MACE-MPA-0 (machine-learned potential) run on HfSn3Se8 [R-3m] finished: incompressibility = 28 GPa
DFT-PBE run on MgHgF4 [Cmmm], +0.8% biaxial strain in the (100) plane finished: strain energy = 0.836 meV/atom, average in-plane stress (σxx + σyy)/2 (tensile > 0) = 1.545 GPa
DFT (LDA) run on BaTiO3 [Amm2], +0.75% uniaxial strain along [001] finished: strain energy = 0.491 meV/atom, uniaxial tensile stress (negative in compression) = 1.693 GPa
PBE+U run on Ba2CaV2O8 [R-3m] finished: heat of formation = -2.99 eV per atom
DFT (r2SCAN) run on Mg2InVO6 [Cc], +2% biaxial strain in the (001) plane finished: d_max from O to its first coordination shell = 2.134 Å, lattice strain Δd/d0 of the (001) planes = -2.072 %
DFT-PBEsol run on Sr2SnTiO6 [P4/mmm] finished: cell volume per atom = 12.6 Å^3/atom
rev-vdW-DF2 run on Zr2SeTe3 [P3m1], -0.5% biaxial strain in the (0001) plane finished: lattice parameter a = 3.834 Å, unit cell dimension c = 13.62 Å, density = 6.171 g/cm^3, mean nearest-neighbor separation = 2.845 Å, shortest Zr–neighbor distance in the first coordination shell = 2.707 Å, d_max from Zr to its first coordination shell = 2.947 Å
SevenNet-l3i5 (machine-learned potential) run on ZrMoSi4 [P2], +1.6% uniaxial strain along [001] finished: strain energy = 1.615 meV/atom, uniaxial tensile stress (negative in compression) = 2.085 GPa
DFT-PBE run on PdNi3 [Cmmm], +1% uniaxial strain along [001], other dimensions held finished: mean nearest-neighbor separation = 2.575 Å, shortest Ni–neighbor distance in the first coordination shell = 2.575 Å, d_max from Ni to its first coordination shell = 2.646 Å
PBE+U run on KNa2NiF5 [P4/mbm] finished: lattice parameter a = 6.633 Å, unit cell dimension c = 5.903 Å
rigid-ion Morse (force field) run on Cu2ZnSnO4 [P-3m1], +2.25% biaxial strain in the (0001) plane finished: strain energy = 8.881 meV/atom, average in-plane stress (σxx + σyy)/2 (tensile > 0) = 4.569 GPa
DFT-PBEsol run on Si2GeO6 [C2] (remark: doubtful) finished: hole effective mass (harmonic mean over directions) = 3.370 m0
r2SCAN+rVV10 run on GaAlAs2 [P3m1], -1.5% biaxial strain in the (0001) plane finished: computed direct gap Eg,dir = 1.393 eV
DFT (r2SCAN) run on RbBSe3 [P2_1/c], +1.6% biaxial strain in the (100) plane finished: hole effective mass (harmonic mean over directions) = 1.336 m0, strain energy = 1.853 meV/atom, average in-plane stress (σxx + σyy)/2 (tensile > 0) = 0.682 GPa
DFT-PBEsol run on PbSb2O6-type nickel antimonate (remark: doubtful) finished: hole effective mass (harmonic mean over directions) = 3.602 m0
PBE+D3 run on CuAu-type NaBi finished: min. optical phonon freq. at Γ (imag. as negative) = 96.13 cm^-1
DFT-PBE run on MgCd2ZnO4 [Pm], +1% uniaxial strain along [001] finished: computed VBM–CBM gap = 0.53 eV
GW (G0W0@PBE) run on SnSiO4 [I-4] finished: computed VBM–CBM gap = 5.78 eV
DFT-PBEsol run on Cu2FeGeTe4 [I-42m], at 4 GPa finished: computed VBM–CBM gap = 0.00 eV
DFT (LDA) run on BAlN2 [P3m1] finished: cell volume per atom = 8.0 Å^3/atom
vdW-DF-cx run on 3C-SiC [F-43m], -1.5% uniaxial strain along [001] finished: hole effective mass (harmonic mean over directions) = 0.500 m0, strain energy = 2.345 meV/atom, uniaxial tensile stress (negative in compression) = -4.641 GPa [measured: unstrained SiC (3C, F-43m): hole mass 0.45 m_e]
DFT-PBE run on InGaO3 [Cm], -1.2% uniaxial strain along [010] finished: electron effective mass m* = 0.18 m0
DFT-PBEsol run on Ag6InSi [P4/mmm], +0.5% biaxial strain in the (001) plane finished: cell volume per atom = 17.0 Å^3/atom
hybrid DFT (HSE06) run on cubic perovskite strontium titanate, -1.2% uniaxial strain along [110] finished: computed direct gap Eg,dir = 3.638 eV [measured: unstrained SrTiO3 (perovskite, Pm-3m): smallest direct gap 3.75 eV (ellipsometry)]
DFT-PBEsol run on Ru2MoCN2 [P3m1] finished: density = 9.388 g/cm^3, mean nearest-neighbor separation = 2.028 Å, lattice parameter a = 3.153 Å, unit cell dimension c = 6.945 Å, mean distance d_avg of the 6 nearest atoms from the Ru site = 2.175 Å
MACE-MPA-0 (machine-learned potential) run on TiMn2 Laves phase, +2.4% biaxial strain in the (0001) plane, other dimensions held finished: strain energy = 17.32 meV/atom, average in-plane stress (σxx + σyy)/2 (tensile > 0) = 8.713 GPa
AM05 run on In3AlB2N6 [Cm], at 2.5 GPa finished: computed direct gap Eg,dir = 0.782 eV
rVV10 run on TaZrTe4 [P2/m], on the lattice of TaPtTe4 finished: density of states within about 0.2 eV of the Fermi energy = 0.648 states/eV per atom
DFT-PBEsol run on In3SbS4 [I-42m] finished: heat of formation = -0.15 eV per atom
MACE-MPA-0 (machine-learned potential) run on MgZnO2 [P4/nmm] finished: heat of formation = -2.13 eV per atom
PBE+D3(BJ) run on tin disulfide [Fd-3m] (remark: doubtful) finished: static dielectric constant = 13.9 [measured: SnS2 (P-3m1): static permittivity 17.8 (in the basal plane)]
MACE-MPA-0+D3(BJ) (machine-learned potential) run on Mg2AsCl [P3m1], +2.4% biaxial strain in the (0001) plane, other dimensions held finished: strain energy = 9.462 meV/atom, average in-plane stress (σxx + σyy)/2 (tensile > 0) = 2.627 GPa